First-principles data

Compound & Symmetry & System & Method & Remark & Magnetic moment [μB/atom] & measured \\
\hline
Bi2SbNi3O9 & C2/m & - & PBE+U & - & 0.34 & - \\
cesium nickel fluoride (Cs$_{3}$Ni$_{2}$F$_{9}$) & No. 194 & - & r2SCAN & - & 0.14 & - \\
FePdCo$_{2}$ intermetallic & No. 123 & - & LDA (VWN) & - & 1.57 & - \\
chromium niobium vanadium nitride (CrNbVN$_{3}$) & No. 189 & - & revPBE & - & 0.19 & - \\
CeCuSn intermetallic & No. 186 & on the lattice of CeAgSn & PBEsol & - & 0.32 & unstrained CeCuSn (P63mc): saturation moment per atom 0.3333 μB (in a saturating field, 5 K, VSM magnetisation at 80 kOe) \\
La3Ni8B6 & Fmmm & - & PBE & - & 0.00 & - \\
barium titanium manganese antimonide (Ba$_{2}$TiMnSb$_{4}$) & No. 119 & +2.25% shear strain between [110] and [001] & AM05 & doubtful & 0.38 & - \\
chromium tantalum selenide (CrTaSe$_{4}$) & No. 65 & - & PBEsol & - & 0.46 & - \\
Mg$_{2}$CeLa intermetallic & No. 225 & +1% biaxial strain in the (001) plane & LDA & - & 0.23 & - \\
Rb5GdMo4O16 & P2/m & - & PBE+U & - & 0.27 & - \\
MnFePd$_{3}$Ni$_{3}$ intermetallic & No. 47 & at 4.5 GPa & r2SCAN & - & 1.28 & - \\
barium copper selenide (Ba$_{2}$CuSe$_{3}$) & No. 174 & - & PW91 & - & 0.09 & - \\
NaCoW2O8 & P2/c & - & PBE+U & - & 0.33 & - \\
SnRuBa2O6 & #123 & - & PBE & - & 0.22 & - \\
FeCo$_{3}$PtNi$_{3}$ intermetallic & No. 99 & +2% uniaxial strain along [001], other dimensions held & PBE & - & 1.28 & - \\
Co$_{2}$PtPd intermetallic & No. 47 & - & revTPSS & - & 1.13 & - \\